Task: estimate the OFR2 result for Hf₂TlC in No. 194.
Answer: density of states within about 0.2 eV of the Fermi level 0.248 states/eV per atom

Task: estimate the MS-B86bl result for W₃Ag₂Ni in No. 123.
Answer: density of states within about 0.2 eV of the Fermi level 0.788 states/eV per atom

Task: estimate the GFN1-xTB (tight binding) result for Ge₃C₂ in No. 119.
Answer: density of states within about 0.2 eV of the Fermi level 0.303 states/eV per atom

Q: What does PBEsol give for CrRu₃ in No. 221?
A: The density of states within about 0.2 eV of the Fermi level is 1.068 states/eV per atom, the mean Fermi velocity is 4.362 10⁵ m/s, the shear modulus (Hill average) is 180.4 GPa, the Young's modulus (Hill average) is 456.6 GPa, the elastic constant C11 is 482.0 GPa and the elastic constant C12 is 246.2 GPa.

Q: What does BLYP give for PbHg₂Te₃ in No. 164?
A: The density of states within about 0.2 eV of the Fermi level is 0.350 states/eV per atom.

Task: estimate the r2SCAN+SOC result for YCuO₃ in No. 167.
Answer: density of states within about 0.2 eV of the Fermi level 0.226 states/eV per atom

Task: estimate the r²SCAN result for Mn₂NiMoO₆ in No. 146 (at 2 GPa) (remark: doubtful).
Answer: density of states within about 0.2 eV of the Fermi level 0.410 states/eV per atom and largest spin moment on one atom 4.230 μB

Q: What does r²SCAN give for Co₂MnGa in No. 123 (initial space group P4/mmm, form 1)?
A: The density of states within about 0.2 eV of the Fermi level is 0.786 states/eV per atom, the mean Fermi velocity is 2.798 10⁵ m/s, the shear modulus (Hill average) is 94.35 GPa, the Young's modulus (Hill average) is 236.5 GPa, the elastic constant C11 is 235.7 GPa and the elastic constant C12 is 112.0 GPa.

Q: What does r²SCAN give for SrRu₂Se₆ in No. 162?
A: The density of states within about 0.2 eV of the Fermi level is 0.323 states/eV per atom, the shear modulus (Hill average) is 37.00 GPa, the Young's modulus (Hill average) is 95.67 GPa, the elastic constant C11 is 141.3 GPa, the elastic constant C12 is 76.74 GPa and the elastic constant C13 is 50.10 GPa.

Q: What does r²SCAN give for Hf₅Fe₄Al in No. 123?
A: The density of states within about 0.2 eV of the Fermi level is 0.543 states/eV per atom and the largest spin moment on one atom is 1.309 μB.

Task: estimate the r²SCAN result for Ag₃Pt₃NiSn in No. 38.
Answer: density of states within about 0.2 eV of the Fermi level 0.511 states/eV per atom

Q: What does vdW-DF-cx give for GeSe in P63/mmc (at 2 GPa)?
A: The density of states within about 0.2 eV of the Fermi level is 0.135 states/eV per atom.

Q: What does optB88-vdW give for LaYZn2Ga2 in P-3m1?
A: The density of states within about 0.2 eV of the Fermi level is 0.524 states/eV per atom.

Task: estimate the HSE06 result for Mo₂NiPt in No. 25 (at 6 GPa).
Answer: density of states within about 0.2 eV of the Fermi level 0.503 states/eV per atom and mean Fermi velocity 5.061 10⁵ m/s

Task: estimate the LDA result for Sc₄NO₃ in No. 221.
Answer: density of states within about 0.2 eV of the Fermi level 0.319 states/eV per atom

Task: estimate the LDA result for Au₃Cu₃Ga₂ in No. 47.
Answer: density of states within about 0.2 eV of the Fermi level 0.275 states/eV per atom

Q: What does GFN1-xTB (tight binding) give for Ge5Si4C in Imm2 (+1.5% biaxial strain in the (001) plane)?
A: The density of states within about 0.2 eV of the Fermi level is 0.061 states/eV per atom.

Q: What does LDA give for Fe4Ga3Ge in P4/mmm?
A: The density of states within about 0.2 eV of the Fermi level is 1.080 states/eV per atom, the spin polarisation near the Fermi level is -38.87 % and the largest spin moment on one atom is 0.596 μB.

Q: What does r²SCAN give for CoPt₅Zn₄ in No. 123 ((001) in-plane biaxial strain of +1%)?
A: The density of states within about 0.2 eV of the Fermi level is 0.322 states/eV per atom, the spin polarisation near the Fermi level is -32.50 %, the largest spin moment on one atom is 2.246 μB, the energy relative to the unstrained cell is 2.136 meV/atom and the mean in-plane stress, positive in tension is 2.347 GPa.

Q: What does r²SCAN give for Nb₅AlC₂ in No. 187?
A: The density of states within about 0.2 eV of the Fermi level is 0.567 states/eV per atom.

Task: estimate the optB88-vdW result for manganese aluminum boride MAB phase ((100) in-plane biaxial strain of -1.2%).
Answer: density of states within about 0.2 eV of the Fermi level 0.541 states/eV per atom, spin polarisation near the Fermi level 6.69 % and largest spin moment on one atom 0.230 μB
As measured, unstrained Mn2AlB2 (Cmmm) has an ordered moment of 0.71 μB (for Mn, 1.6 K, neutron powder diffraction).

Q: What does PBEsol give for Ti₃Sn₅ in No. 47 (same cell size and shape as Ti₃In₅)?
A: The density of states within about 0.2 eV of the Fermi level is 0.866 states/eV per atom.

Q: What does HSE06 give for CaRhFeAsP in No. 44 (+2.25% [010]/[001] shear strain)?
A: The density of states within about 0.2 eV of the Fermi level is 0.286 states/eV per atom.

Q: What does PBEsol give for Heusler MnCo₂Si in No. 225 ((111) in-plane biaxial strain of +1%)?
A: The density of states within about 0.2 eV of the Fermi level is 0.306 states/eV per atom, the mean Fermi velocity is 5.130 10⁵ m/s, the spin polarisation near the Fermi level is 98.32 %, the largest spin moment on one atom is 2.951 μB, the energy relative to the unstrained cell is 3.322 meV/atom and the mean in-plane stress, positive in tension is 4.924 GPa.
When unstrained MnCo2Si (Heusler, Fm-3m) is measured, the ordered moment is 3.57 μB (for Mn).